Simulation summary

We ran DFT-r2SCAN on TbFeC<sub>2</sub> (space group Amm2) and found that its bulk elastic modulus is 156 GPa.
When CsLiMoO<sub>4</sub> (space group I-4) is calculated with DD-r2SCANH with spin-orbit coupling, the calculated band gap E<sub>g</sub> is 8.29 eV. Experimentally, CsLiMoO4 (F-43m) has an optical gap of 4.2 eV (single crystal, optical absorption edge).
We ran DFT-r2SCAN on Si<sub>17</sub>N<sub>21</sub> (space group C2/m) and found that its formation energy is -1.17 eV per atom.
When TiNb8Ga (space group R3m) is calculated with DFT-r2SCAN, the r2SCAN logarithmically averaged phonon energy ħω_log is 14.1 meV, the clean-limit London penetration depth (r2SCAN) is 89 nm, the intrinsic coherence length ξ<sub>0</sub> from r²SCAN is 14 nm, the superconducting gap variation over the Fermi surface (r2SCAN) is 18 %, the λ⟨ω²⟩ (r2SCAN) is 310 meV² and the clean-limit depairing current density is 91 MA/cm².
When Na3Sc7S12 (space group C2/m) is calculated with DFT-r2SCAN, the ρ is 2.79 g/cm^3 and the atomization energy per atom is 5.12 eV per atom.
When CsLuMgS3 (space group Cmcm) is calculated with DD-r2SCANH with spin-orbit coupling, the difference between the lowest direct and fundamental band gaps (E<sub>dir</sub> − E<sub>g</sub>) in DD-r2SCANH is 0.09 eV.
When Na<sub>2</sub>BaSn (space group Pmmn) is calculated with DFT-r2SCAN, the ρ is 3.48 g/cm^3, the energy relative to the most stable decomposition products is 7 meV per atom and the atomization energy per atom is 2.30 eV per atom.
We ran r2SCAN, for the best-conducting or the mean polarisation on Nb<sub>2</sub>In<sub>7</sub>C (space group R-3m) (wavelength: 1240, thickness: 10) and found that its lowest plasmon energy ħω_p (highest-conductivity or averaged polarization) is 13.15 eV.
When Ca<sub>2</sub>Zr<sub>2</sub>S<sub>5</sub> (space group P-3m1) is calculated with r2SCAN, from the optical spectrum, the intraband plasma frequency is 3.19 eV.
When HfAu3 (space group Pmmn) is calculated with DFT-r2SCAN, the formation energy is -0.51 eV per atom.
When Ba2Ca2As (space group C2/m) is calculated with DFT-r2SCAN, the magnetic moment per atom is 0.20 μB/atom.
When MoSb<sub>2</sub>O<sub>6</sub> (space group Fmm2) is calculated with at 0 K, r2SCAN, the largest linear electro-optic coefficient at constant strain is 9.51 pm/V, the maximum clamped electro-optic figure of merit n³r is 102.0 pm/V and the clamped (n³r/ε)_max with ε along the field is 8.63 pm/V.
We ran HSE06 with spin-orbit coupling on AgAlGeSe<sub>4</sub> (space group I-4) and found that its valence-band-edge spin splitting calculated with HSE06 is 27 meV and its valence-band-edge valley splitting calculated with HSE06 is 27 meV.
We ran DFT-r2SCAN on BaIr<sub>2</sub>BP (space group P4/nmm) and found that its calculated band gap E<sub>g</sub> is 0.00 eV.
We ran phonons alone in PBEsol, at 300 K on γ-TiAl and found that its electron mean free path at 300 K is 5.3 nm.
We ran vdW-DF3-opt2 on LiMoN<sub>2</sub>H (space group P3m1) and found that its mean atomic volume is 9.6 Å³ per atom.
When Ba<sub>3</sub>Pb<sub>5</sub>S<sub>8</sub> (space group R3m) is calculated with DD-r2SCANH with spin-orbit coupling, the calculated band gap E<sub>g</sub> is 1.52 eV.
When KTl4Se2I (space group I4/mcm) is calculated with r2SCAN+rVV10, the effective mass of electrons is 0.14 m_0.
We ran DFT-r2SCAN on Ca<sub>3</sub>Ga<sub>4</sub>As (space group R-3m) and found that its square root of the Fermi-surface average of v_F² is 2.90 10⁵ m/s and its ω<sub>p</sub>,mid/ω<sub>p</sub>,min is 1.3.
We ran full matrix elements in PBEsol, on HSE06's bands on Nowotny–Juza LiZnP (carriers: holes) and found that its mobility of holes computed using the full matrix elements is 160 cm²/(V s).
We ran DFT-r2SCAN on Pr<sub>2</sub>Ni<sub>5</sub>B<sub>4</sub> (space group C2/m) and found that its r2SCAN full-QHA average linear CTE at 300 K is 9.5 ppm/°C and its degree of cancellation of the positive thermal expansivity contribution by negative-γ phonon modes at T = 300 K (r2SCAN meta-GGA) is 0.0 %.
We ran DFT-r2SCAN on PdAlGe (space group F-43m) and found that its ⟨ε<sub>2</sub>^inter⟩ (λ = 800–2500 nm) is 12.3, its average C<sub>abs</sub>/V of a small sphere in water (λ = 700–1350 nm) is 7.2 μm² per μm³ and its average C<sub>abs</sub>/V of a small sphere in water (λ = 400–700 nm) is 17.0 μm² per μm³.
When Li2NiOsH6 (space group Fm-3m) is calculated with DFT-r2SCAN, the ρ is 5.95 g/cm^3, the energy relative to the most stable decomposition products is 135 meV per atom and the atomization energy per atom is 3.16 eV per atom.
When Ba<sub>2</sub>MgMoN<sub>4</sub> (space group P2<sub>1</sub>) is calculated with r2SCAN with independent particles and HSE06's gap, at long wavelengths, the long-wavelength birefringence in the independent-particle approximation is 0.042 and the independent-particle refractive index in the long-wavelength limit is 2.33.
We ran r2SCAN+rVV10 on InTe<sub>2</sub> (space group P-3m1) and found that its solar absorptance of a flat surface is 40 %, its localized surface plasmon resonance quality factor −ε<sub>1</sub>/ε<sub>2</sub> at 532 nm is 0.21, its reflectivity at 532 nm is 62 % and its visible light transmission (VLT) at 10 nm film thickness is 16 %.
We ran r2SCAN+rVV10 on Ca<sub>2</sub>Ir (space group I4/mcm) and found that its calculated band gap E<sub>g</sub> is 0.00 eV.
We ran r2SCAN, for the best-conducting or the mean polarisation on Zr6NiTe2 (space group P-62m) (remark: above a zero of ε1 at 0.99 eV that is too damped to count) and found that its lowest plasmon energy ħω_p (highest-conductivity or averaged polarization) is 17.76 eV.
When LaSbSiO<sub>6</sub> (space group P312) is calculated with DFT-r2SCAN, the formation energy is -2.69 eV per atom.
We ran DFT-r2SCAN on YAu<sub>2</sub>Al<sub>2</sub> (space group I4/mmm) and found that its formation energy is -0.78 eV per atom.
We ran DFT-r2SCAN on TlSbS2 (space group Pm) and found that its DOS effective mass of electrons m<sub>de</sub> is 0.39 m_0, its lightest principal electron mass is 0.26 m_0, its m*<sub>e</sub> along the heaviest axis is 0.74 m_0, its energy of the next band above the CBM at the same k-point, relative to the CBM is 1.21 eV, its m*<sub>DOS</sub>,h is 0.53 m_0 and its m<sub>h</sub>* along the lightest direction is 0.31 m_0.
When needle-like SrHfSe<sub>3</sub> is calculated with r2SCAN+rVV10, the wavenumber of the softest optical phonon is 36 cm-1 and the ω<sub>max</sub>(Γ) with LO–TO splitting is 242 cm-1.
When Ba<sub>4</sub>Ti<sub>3</sub>SnO<sub>12</sub> (space group Cm) is calculated with r2SCAN+rVV10, the magnetic moment per atom is 0.00 μB/atom.